Calculated properties

HfTiO4 (P4/mmm)
functional: PBE0
computed bandgap energy: 3.5 eV
experimental value: HfTiO4 (orthorhombic, Pbcn): optical gap 3.42 eV (film, as deposited, indirect allowed transition, XPS Hf:Ti 0.48:0.52, optical absorption)

GeBi2Sb2S7 (P3m1)
functional: rVV10
remark: without LO-TO splitting
top zone-centre optical mode: 263 cm-1

InBN2 (Amm2)
functional: rVV10
volume: 14 A^3/atom

hexagonal MnTe, biaxial ε∥ = +2.4%, (0001) plane
functional: PBE
magnetic moment per atom: 0.0 μ_B/atom

ZrO2 (Pca21), -2% biaxial strain in the (001) plane
functional: rigid-ion Morse (force field)
volume: 11 A^3/atom
experimental value: unstrained ZrO2 (Pca21): volume 11.28 Å³/atom (diffraction)

Pd4GeSi3 (R3)
functional: r2SCAN
average DOS within approximately ±0.2 eV of the Fermi level: 0.280 states/eV per atom

La3Ni2 (R-3)
functional: r2SCAN
volume: 25 A^3/atom

Ba2TeO5 (C2/c)
functional: PBE
remark: doubtful: it includes the strain energy of another functional's geometry
ΔHf: -1.9 eV per atom